crystal, symmetry, system, experiment, method, remark, result
YScP2, P4/mmm, -, -, PBEsol, -, average DOS within approximately ±0.2 eV of the Fermi level 0.116 states/eV per atom; GH 62.93 GPa; modulus of elasticity (Hill average) 154.8 GPa; elastic modulus C11 174.9 GPa; elastic modulus C12 81.71 GPa; elastic modulus C13 29.73 GPa
calcium germanide (CaGe), Cmcm, -, -, PBE+SOC, -, average DOS within approximately ±0.2 eV of the Fermi level 0.432 states/eV per atom; ⟨vF⟩ 4.208 10⁵ m/s
zirconium titanium carbide (Zr2TiC), P6_3/mmc, "(0001) plane strained biaxially by +1.6%, remaining dimensions unchanged", -, PBEsol, -, average DOS within approximately ±0.2 eV of the Fermi level 0.652 states/eV per atom; strain-induced change in total energy 8.843 meV/atom; avg. in-plane stress (+ = tension) 5.190 GPa
GeSi2C2Sn, Cm, +1% uniaxial strain along [010], -, r2SCAN, -, average DOS within approximately ±0.2 eV of the Fermi level 0.034 states/eV per atom; strain-induced change in total energy 0.912 meV/atom; uniaxial normal stress (compression negative) 2.047 GPa
Cd2Li2NP, R3m, under +4.5% shear between [0001] and [11-20], -, PBEsol, -, average DOS within approximately ±0.2 eV of the Fermi level 0.055 states/eV per atom; strain-induced change in total energy 4.147 meV/atom; τ 1.917 GPa
tin zinc telluride (SnZnTe2), R-3m, 1 GPa, -, PBEsol+D3(BJ), -, average DOS within approximately ±0.2 eV of the Fermi level 0.324 states/eV per atom; ⟨vF⟩ 8.156 10⁵ m/s
theta-Ni2Si, -, -, -, revPBE, -, average DOS within approximately ±0.2 eV of the Fermi level 0.557 states/eV per atom
intermetallic CoCuAl2, P2/m, -, -, r2SCAN, -, average DOS within approximately ±0.2 eV of the Fermi level 0.516 states/eV per atom; ⟨vF⟩ 4.515 10⁵ m/s
Ti2CS2, I4/mmm, -, -, r2SCAN, -, average DOS within approximately ±0.2 eV of the Fermi level 0.238 states/eV per atom
tungsten selenide (WSe3), Pm-3m, -, -, PBEsol, -, average DOS within approximately ±0.2 eV of the Fermi level 0.733 states/eV per atom; energy difference ΔE with respect to the P4/ncc phase 311.2 meV/atom
Sb4N5, I4/m, -, -, PBE, -, average DOS within approximately ±0.2 eV of the Fermi level 0.273 states/eV per atom
Ni2Co2SiGe3, Pm, "uniaxially strained by -3% along [010], zero transverse strain", -, LDA, -, average DOS within approximately ±0.2 eV of the Fermi level 0.357 states/eV per atom; strain-induced change in total energy 6.787 meV/atom; uniaxial normal stress (compression negative) -6.320 GPa
tantalum tungsten molybdenum carbide (Ta2WMoC4), Amm2, -, -, r²SCAN+SOC, -, average DOS within approximately ±0.2 eV of the Fermi level 0.597 states/eV per atom
rhodium oxide (RhO2), Fm-3m, -, -, WC, -, average DOS within approximately ±0.2 eV of the Fermi level 0.466 states/eV per atom; ⟨vF⟩ 4.541 10⁵ m/s
CdI2-type FeBr2, -, under uniaxial strain of -2% in the [11-20] direction, "unstrained FeBr2 (CdI2 type, P-3m1): ordered moment 4.4 μB (for Fe, extrapolated to 0 K)", LDA, -, average DOS within approximately ±0.2 eV of the Fermi level 0.980 states/eV per atom; ⟨vF⟩ 1.130 10⁵ m/s; spin polarization P close to the Fermi level -99.99 %; maximum atom-resolved spin moment 3.431 μB; strain-induced change in total energy 2.001 meV/atom; uniaxial normal stress (compression negative) -1.471 GPa
cubic perovskite RuSrO3, -, -, "RuSrO3 (perovskite, Pnma): ordered moment 1.4 μB (for Ru, neutron diffraction)", r2SCAN, -, average DOS within approximately ±0.2 eV of the Fermi level 0.239 states/eV per atom; spin polarization P close to the Fermi level -63.75 %; maximum atom-resolved spin moment 1.508 μB
HfNb2N3, I4/mmm, -2% uniaxial strain along [001], -, PBEsol, -, average DOS within approximately ±0.2 eV of the Fermi level 0.371 states/eV per atom; strain-induced change in total energy 8.391 meV/atom; uniaxial normal stress (compression negative) -12.63 GPa
Sn2SSe2Te, P3m1, 6 GPa, -, r²SCAN+D3(BJ)-ATM+SOC, -, average DOS within approximately ±0.2 eV of the Fermi level 0.469 states/eV per atom
CaSbI, Fmmm, -, -, LDA, -, average DOS within approximately ±0.2 eV of the Fermi level 0.476 states/eV per atom
NiCoGeSi, P2_1, (001) in-plane biaxial strain of +1%, -, PBEsol, -, average DOS within approximately ±0.2 eV of the Fermi level 0.455 states/eV per atom; strain-induced change in total energy 1.950 meV/atom; avg. in-plane stress (+ = tension) 2.713 GPa
NiCl2, Fm-3m, at 3 GPa, -, rev-vdW-DF2, doubtful, average DOS within approximately ±0.2 eV of the Fermi level 0.738 states/eV per atom; spin polarization P close to the Fermi level -97.70 %
niobium molybdenum sulfide (NbMoS4), P-6m2, (0001) in-plane biaxial strain of +1.5%, -, PBE+D3(BJ), -, average DOS within approximately ±0.2 eV of the Fermi level 0.449 states/eV per atom; strain-induced change in total energy 6.648 meV/atom; avg. in-plane stress (+ = tension) 3.729 GPa
zirconium niobium carbide (Zr3NbC4), Pm-3m, -, -, LDA, -, average DOS within approximately ±0.2 eV of the Fermi level 0.234 states/eV per atom
CaMnBi2, P4/nmm, +4.5% shear strain between [110] and [001], "unstrained CaMnBi2 (P4/nmm): ordered moment 3.68 μB (single crystal, for Mn, 50 K, single-crystal neutron diffraction)", PBEsol, not the ground state, average DOS within approximately ±0.2 eV of the Fermi level 0.675 states/eV per atom; spin polarization P close to the Fermi level -16.96 %; maximum atom-resolved spin moment 3.634 μB